r2SCAN+rVV10 run on Na3SmBr6 (R-3) finished: bulk over shear modulus = 2.13, longitudinal sound speed = 2.87 km/s, transverse sound speed = 1.54 km/s, mean sound speed = 1.72 km/s, Debye temperature = 163 K, minimum lattice thermal conductivity = 0.34 W/(m K)
r2SCAN+rVV10 run on CsErS2 (P63/mmc) finished: bulk over shear modulus = 1.66, longitudinal sound speed = 4.05 km/s, transverse sound speed = 2.34 km/s, mean sound speed = 2.60 km/s, Debye temperature = 255 K, minimum lattice thermal conductivity = 0.53 W/(m K)
DFT-r2SCAN run on HfCu6Al6 (Immm) (remark: metallic, and in good metals electrons carry most of the heat) finished: bulk over shear modulus = 1.59, longitudinal sound speed = 6.15 km/s, transverse sound speed = 3.60 km/s, mean sound speed = 3.99 km/s, Debye temperature = 496 K, minimum lattice thermal conductivity = 1.3 W/(m K)
DFT-r2SCAN run on Sr2Rh9B6 (P6/mmm) (remark: metallic, and in good metals electrons carry most of the heat) finished: bulk over shear modulus = 2.01, longitudinal sound speed = 6.28 km/s, transverse sound speed = 3.43 km/s, mean sound speed = 3.83 km/s, Debye temperature = 475 K, minimum lattice thermal conductivity = 1.3 W/(m K)
r2SCAN+rVV10 run on RuBr3 (P63/mcm) (remark: metallic, and in good metals electrons carry most of the heat) finished: bulk over shear modulus = 1.92, longitudinal sound speed = 2.53 km/s, transverse sound speed = 1.40 km/s, mean sound speed = 1.56 km/s, Debye temperature = 157 K, minimum lattice thermal conductivity = 0.34 W/(m K) [lab value: RuBr3 (BiI3-type honeycomb, R-3): Debye temperature = 159 K (powder, calorimetric, relaxation calorimetry)]
DFT-r2SCAN run on KC4N3 (P-1) finished: bulk over shear modulus = 2.32, longitudinal sound speed = 3.42 km/s, transverse sound speed = 1.79 km/s, mean sound speed = 2.00 km/s, Debye temperature = 228 K, minimum lattice thermal conductivity = 0.57 W/(m K)
DFT-r2SCAN run on SrSc2F8 (C2/m) finished: bulk over shear modulus = 3.51, longitudinal sound speed = 5.97 km/s, transverse sound speed = 2.71 km/s, mean sound speed = 3.06 km/s, Debye temperature = 403 K, minimum lattice thermal conductivity = 1.2 W/(m K)
DFT-r2SCAN run on Sr6Ga5N (R-3c) (remark: metallic, and in good metals electrons carry most of the heat) finished: bulk over shear modulus = 1.54, longitudinal sound speed = 4.01 km/s, transverse sound speed = 2.37 km/s, mean sound speed = 2.63 km/s, Debye temperature = 259 K, minimum lattice thermal conductivity = 0.53 W/(m K)
r2SCAN+rVV10 run on C14H9BrOS (P21) finished: bulk over shear modulus = 1.96, longitudinal sound speed = 3.41 km/s, transverse sound speed = 1.88 km/s, mean sound speed = 2.09 km/s, Debye temperature = 285 K, minimum lattice thermal conductivity = 0.83 W/(m K)
DFT-r2SCAN run on BaCa3Ga2 (Cmmm) (remark: metallic, and in good metals electrons carry most of the heat) finished: bulk over shear modulus = 2.67, longitudinal sound speed = 3.46 km/s, transverse sound speed = 1.73 km/s, mean sound speed = 1.94 km/s, Debye temperature = 174 K, minimum lattice thermal conductivity = 0.35 W/(m K)
DFT-r2SCAN run on Y2CoRhGa4 (Amm2) (remark: metallic, and in good metals electrons carry most of the heat) finished: bulk over shear modulus = 3.52, longitudinal sound speed = 4.33 km/s, transverse sound speed = 1.96 km/s, mean sound speed = 2.21 km/s, Debye temperature = 253 K, minimum lattice thermal conductivity = 0.68 W/(m K)
r2SCAN+U run on LaCoIrO6 (P312) finished: bulk over shear modulus = 2.83, longitudinal sound speed = 5.54 km/s, transverse sound speed = 2.71 km/s, mean sound speed = 3.05 km/s, Debye temperature = 388 K, minimum lattice thermal conductivity = 1.1 W/(m K)